Calculated properties

Compound & Symmetry & Case & Method & Remark & Result & experimental value \\
\hline
Ge$_3$Si$_3$N$_8$ & Pm & uniaxially strained by +2% along [001] & DFT (PBE) & - & calculated energy gap 2.98 eV & - \\
LiBiV$_4$O$_{12}$ & P$\bar{1}$ & at 5 gigapascals & PBE0 & - & calculated lowest direct bandgap 3.166 eV & - \\
simple cubic elemental antimony & - & starting from the Pm-3m structure & PBE+D3(BJ) & - & theoretical density 7.053 g/cc; nearest-neighbor distance averaged over all atoms 3.060 Å; lattice parameter a 3.060 Å; shortest interatomic distance involving Sb 3.060 Å & a = 3.16 Å (diffraction); Sb (α, R-3m): density 6.68 g/cm³ \\
Ni5Pd3 & I4/mmm & +1% biaxial strain in the (001) plane & DFT (PBE) & - & average DOS within approximately ±0.2 eV of the Fermi level 1.677 states/eV per atom; spin polarization ratio near the Fermi energy -80.69 %; maximum local spin moment 0.853 μB; strain energy E$_s$ 1.489 meV per atom; mean in-plane stress (negative in compression) 2.061 GPa & - \\
titanium orthosilicate (TiSiO$_4$) & P2 & - & DFT (PBE) & doubtful & orientationally averaged effective hole mass (harmonic average) 2.977 m_e & - \\
InAl3N4 & P3m1 & on the lattice of GaAl3N4 & HSE06 hybrid DFT & - & calculated lowest direct bandgap 2.785 eV & - \\
zeta phase FeZn$_{13}$ & - & (001) plane strained biaxially by +1% & DFT (PBE) & - & volume 14.8 Å³/atom & unstrained FeZn13 (C2/m): volume 14.66 Å³/atom (293 K, diffraction) \\
FeCo$_3$PtNi$_3$ & P$\bar{4}$m2 & - & vdW-DF-C09 & - & average DOS within approximately ±0.2 eV of the Fermi level 1.044 states/eV per atom; spin polarization ratio near the Fermi energy -59.15 %; maximum local spin moment 2.603 μB & - \\
In$_4$PAs$_3$ & Pmm2 & - & DFT-LDA & - & volume 26.7 Å³/atom & - \\
PtNi$_3$Si$_4$ & Pm & (001) plane strained biaxially by +1% & DFT (PBEsol) & - & calculated energy gap 0.00 eV & - \\
Sr$_2$ZrRuO$_6$ & P4/mmm & uniaxially strained by -1% along [001] & DFT (PBEsol) & - & mean transverse normal strain 0.242 % & - \\
KPtS$_6$I & P312 & - & MACE-MPA-0 (machine-learned potential) & - & shear modulus (VRH average) 7.29 GPa; E$_{VRH}$ 19.42 GPa; second-order elastic constant C$_{11}$ 39.74 GPa; second-order elastic constant C$_{12}$ 22.38 GPa; second-order elastic constant C$_{13}$ 11.81 GPa; second-order elastic constant C$_{33}$ 19.44 GPa & - \\
SbVCl$_4$I$_4$ & Pmmm & shear strain of +3% between the [100] and [001] directions & PBE+D3(BJ) & - & total magnetic moment per atom 0.09 μ_B/atom & - \\
MnNiP$_2$S$_6$ & C2 & (001) in-plane biaxial strain of -3.6%, no out-of-plane cell relaxation & rev-vdW-DF2 & - & maximum local spin moment 3.962 μB; strain energy E$_s$ 26.76 meV per atom; mean in-plane stress (negative in compression) -6.565 GPa & - \\
TaWN$_2$ & Imm2 & (001) plane strained biaxially by +1% & DFT-LDA & - & calculated energy gap 0.00 eV & - \\
Cu$_4$OsN$_4$ & P$\bar{4}$3m & - & DFT (PBEsol) & - & E$_f$ 0.57 eV per atom & - \\
Mg2Cu5 & I4/mmm & - & PET-MAD-S 1.6 (machine-learned potential) & - & E$_f$ -0.02 eV per atom & - \\
TlGaSeTe & P$\bar{6}$m2 & uniaxially strained by -2.25% along [1$\bar{1}$00] & PBE+D3(BJ) & - & mean transverse normal strain 0.911 % & - \\
MnBi & P63/mmc & +2.4% biaxial strain in the (0001) plane & DFT (PBEsol) & - & lattice strain Δd/d$_0$ of the (0001) planes -1.854 % & - \\
SnSiO$_4$ & P2$_1$ & at 4.5 gigapascals & DFT (PBE) & doubtful & orientationally averaged effective hole mass (harmonic average) 4.648 m_e & - \\
BiSb$_5$Te$_6$ & P3m1 & uniaxially strained by +1% along [11$\bar{2}$0] & PET-OMAD-S+D3(BJ) (machine-learned potential) & - & volume 29.7 Å³/atom & - \\
rock-salt PbTe & Fm-3m & - & HSEsol & - & calculated lowest direct bandgap 0.999 eV & smallest direct gap 0.32 eV (rocksalt, 300 K) \\
ZrCr$_4$N$_5$ & I4/mmm & lattice parameters set to ZrTi$_4$N$_5$ values & DFT-LDA & - & nearest-neighbor distance averaged over all atoms 1.975 Å; ⟨d$_{NN}$⟩ (Cr site, 6-fold coordination) 2.124 Å & - \\
TiMo & Pm$\bar{3}$m & - & SevenNet-0 (machine-learned potential) & without LO-TO splitting & highest Γ-point phonon frequency 154 1/cm & - \\
LaYSc$_2$O$_6$ & R3 & - & HSE06 hybrid DFT & - & calculated energy gap 5.84 eV & - \\
Ni$_2$Cl$_3$Br & C2/m & (001) plane strained biaxially by +2% & DFT-LDA & - & orientationally averaged effective hole mass (harmonic average) 1.107 m_e; maximum local spin moment 1.403 μB & - \\
Ru$_2$CoNiSi$_8$ & Cm & - & r2SCAN meta-GGA & - & lattice parameter a 12.48 Å; b lattice parameter 3.746 Å; length of lattice vector c 6.974 Å; theoretical density 5.564 g/cc; nearest-neighbor distance averaged over all atoms 2.305 Å; β (conventional cell) 94.92 ° & - \\
Ni$_4$B$_3$ & C2/c & (100) plane strained biaxially by -1.5% & DFT (PBE) & - & average DOS within approximately ±0.4 eV of the Fermi level 0.449 states/eV per atom; strain energy E$_s$ 4.299 meV per atom; mean in-plane stress (negative in compression) -5.518 GPa & - \\
monoclinic H$_2$CdO$_2$ & - & - & SevenNet-0+D3(BJ) (machine-learned potential) & - & volume 10.0 Å³/atom & volume 9.85 Å³/atom (diffraction) \\
TaNbSe$_5$ & I4mm & at 4 gigapascals & WC & - & average DOS within approximately ±0.2 eV of the Fermi level 0.474 states/eV per atom & - \\
YSc$_2$N$_3$ & P$\bar{3}$m1 & - & r2SCAN+rVV10 & - & volume 12.4 Å³/atom & - \\
SrCaHf$_2$O$_6$ & Amm2 & - & DFT (PBEsol) & - & CBM effective mass 0.64 m_e & - \\